monoclinic HfS₄V (space group C2/m) was studied in PBE+D3(BJ), where its electronic density of states near the Fermi level (within about 0.2 eV) equals 0.473 states/eV per atom, its spin polarization ratio near the Fermi energy equals 83.77 % and its maximum site-projected spin moment equals 0.929 Bohr magnetons.
Within rigid-ion Morse (force field), cubic O₈SiSnZn₄ (space group F-43m) is found to have a mean atomic volume of 10.5 Å^3/atom.
the rhombohedral InO₃Sc(10-11) surface (space group R-3) (film thickness 13.2 Å) was studied in HSE06, where its electron affinity equals 3.05 eV.
The neutral platinum vacancy in monoclinic PdPtSe₂Te₂ (space group Pm) (supercell of 24 atoms) was studied in LDA, where its electronic density of states near the Fermi level (within about 0.4 eV) equals 0.458 states/eV per atom.
trigonal Cd₅MgSe₃Te₃ (space group P3m1) was studied in PBEsol, where its lattice parameter a equals 4.442 angstrom and its c equals 21.75 angstrom.
Within PBEsol, the tetragonal C₃NbTaTi(110) surface (space group I4mm) (film thickness 4.4 Å) is found to have a work function of 3.52 eV.
Within PET-OMat-S (machine-learned potential), cubic Ge₅Si₃ (space group P-43m) is found to have a transverse sound velocity vt of the polycrystalline aggregate of 3.496 km/s and a Debye temperature derived from elastic moduli of 407.9 K.
Within LDA, the (100) surface of SrAg2As2 (space group P4/nmm) (8.8 Å film) is found to have a work function of 4.35 eV.
The (001) surface of tetragonal WSi2 (space group I4/mmm) (7.9 Å film) was studied in PW91, where its theoretical bandgap energy equals 0.00 eV. When WSi2 (hexagonal, P6222) is measured, the band gap is 0.4 eV (film, resistivity vs temperature).
Within PBEsol, the (001) surface of Pd3Ni (space group C2/c) (6.6 Å film) is found to have a work function of 5.24 eV.
Within r2SCAN, BaSrZrTiO6 (space group F-43m) is found to have a theoretical bandgap energy of 2.85 eV.
the rhombohedral AlInO₃(11-20) surface (space group R3m) (film thickness 8.1 Å) was studied in HSE06@PBE, where its ionisation energy equals 7.79 eV.
orthorhombic AuNiSn₈ (space group C222) was studied in PBE, where its mean atomic volume equals 24.9 Å^3/atom.
Within PET-MAD-S 1.6+D3(BJ) (machine-learned potential), a neutral bismuth-on-selenium antisite defect (site 2 of 3) in orthorhombic Bi₂Se₃ (space group Pnma) (40-atom cell, Bi-rich growth conditions) is found to have a formation enthalpy of 1.07 eV.
hexagonal HfMoN₂ (space group P-6m2) was studied in PBEsol, where its frequency of the lowest Γ-point optical mode (negative values denote imaginary frequencies) equals 155.6 cm⁻¹.
Within PBE+D3(BJ), Li2Zn2AsP (space group P-4m2) (remark: doubtful: it includes the strain energy of another functional's geometry) is found to have a mixing energy relative to LiZnP and LiZnAs in the F-43m structure of 4.455 meV per atom.
A sheet of ReVS3Te (space group Pmn21) (1 layer) was studied in MACE-MPA-0+D3(BJ) (machine-learned potential), where its energy of cleavage equals 0.59 J m-2.
Within r2SCAN+rVV10, 2H graphite (C) (remark: without LO-TO splitting) is found to have a highest-frequency Γ mode without LO–TO splitting of 1602 cm⁻¹. Experimentally, it has a highest zone-centre phonon of 1338 cm⁻¹ (polycrystal, UV Raman).
A two-dimensional (2D) nanosheet of Cl₃V was studied in HSEsol, where its maximum site-projected spin moment equals 1.861 Bohr magnetons.
the trigonal GaInN₂(11-20) surface (space group P3m1) (film thickness 6.8 Å) was studied in PBE, where its average nearest-neighbor distance ⟨dNN⟩ equals 1.961 angstrom, its vertical distance between the film's topmost and bottommost nuclei equals 5.404 angstrom and its minimum atomic pair distance r_min equals 1.866 angstrom.
A sulfur-for-phosphorus substitution (4-fold site) in orthorhombic P₂W (1/24 substitution) was studied in PBEsol, where its lattice parameter a equals 3.149 angstrom, its b-axis length equals 11.14 angstrom, its c equals 4.953 angstrom, its mean distance between the dopant and the closest atom equals 2.163 angstrom and its change in average atomic volume equals 0.003 %.
Within PBE, neutral interstitial oxygen in tetragonal GeHfN₈Si₄ (space group I-4) (supercell of 28 atoms) is found to have a theoretical largest spacing between adjacent energy levels near the Fermi level of 2.549 eV and a theoretical electronic gap between occupied and empty levels of 2.549 eV.
A neutral gallium self-interstitial in trigonal Al₃GaN₄ (space group P3m1) (32-atom supercell, elemental reference states) was studied in optB88-vdW (remark: doubtful: it includes the strain energy of another functional's geometry), where its formation enthalpy equals 10.30 eV.
Within LDA, a two-dimensional (2D) nanosheet of monoclinic SSnTe (space group Pm) (1 layer thick) is found to have an electronic density of states near the Fermi level (within about 0.2 eV) of 0.318 states/eV per atom.
Within PBEsol, the hexagonal AsPTa₂(11-20) surface (space group P-6m2) (film thickness 10.0 Å) is found to have an average nearest-neighbor distance ⟨dNN⟩ of 2.503 angstrom, a vertical distance between the film's topmost and bottommost nuclei of 8.815 angstrom and a minimum atomic pair distance r_min of 2.439 angstrom.
the orthorhombic O₅Ta₂(110) surface (space group Cmmm) (film thickness 3.7 Å) was studied in PBEsol, where its ionisation energy equals 6.80 eV.
Within r2SCAN+D3(BJ), monoclinic HfSe₂Te₂Ti (space group Pm) is found to have a mean atomic volume of 26.2 Å^3/atom.
Within PBEsol, the tetragonal Ir₂NiSi₆(100) surface (space group I4/mmm) (film thickness 3.9 Å) (remark: doubtful) is found to have an electronic density of states near the Fermi level (within about 0.2 eV) of 0.454 states/eV per atom.
A two-dimensional (2D) nanosheet of tetragonal CuO₂Sn (space group P4mm) (3-layer slab) was studied in r2SCAN+D3(BJ), where its energy of cleavage equals 0.34 J m-2.
Within PBEsol, the monoclinic BaGe₄Rh₄Sr(010) surface (space group C2/m) (film thickness 6.3 Å) is found to have a surface formation energy of 1.37 J m-2.
Within r2SCAN, a two-dimensional (2D) nanosheet of monoclinic HfS₄Sn (space group C2/m) (2-layer slab) (remark: doubtful: the k-points may have missed a band edge, or a crossing of bands) is found to have a theoretical bandgap energy of 0.61 eV.
Within rev-vdW-DF2, a neutral Hf-on-Zr antisite in Hf2ZrSe6 (space group P-3m1) (36-atom cell, from the pure elements) (remark: doubtful: it includes the strain energy of another functional's geometry) is found to have a formation enthalpy of 0.05 eV.